GeH in P4_2/mmc by PBE -> E_f 0.5 eV per atom
NiSb (nickel antimonide) in Fm-3m by PBEsol -> E_f 0.0 eV per atom [observed: NiSb (P63/mmc): formation enthalpy -70.61 kJ/mol, or -0.3659 eV/atom (powder, 298 K, high-temperature direct synthesis calorimetry)]
LiAlTaP3 (lithium aluminum tantalum phosphide) in Ama2 by PBEsol -> E_f -0.3 eV per atom
Sr2CuS3 (strontium copper sulfide) in P-6 by PET-OMat-S (machine-learned potential) -> E_f -1.1 eV per atom
InAlNSb in Pmm2 by PBEsol -> E_f -0.2 eV per atom
TaNbCo6 intermetallic in P4/mmm by PET-OMat-S (machine-learned potential) -> E_f -0.2 eV per atom
PdSe (palladium selenide) in P6_3/mmc by PET-MAD-S 1.6 (machine-learned potential) -> E_f -0.3 eV per atom
FeNi2 intermetallic in I4/mmm by LDA -> E_f 0.0 eV per atom
SnC4Si in P3m1 by PBEsol (remark: doubtful: it includes the strain energy of another functional's geometry) -> E_f 0.9 eV per atom
Sr2HfTiO6 (strontium hafnium titanium oxide) in P4/mmm by r2SCAN -> E_f -3.5 eV per atom
BaCa2F6 (barium calcium fluoride) in P-3m1 by PBEsol -> E_f -3.9 eV per atom
SiSn in P3m1 by PBEsol -> E_f 0.2 eV per atom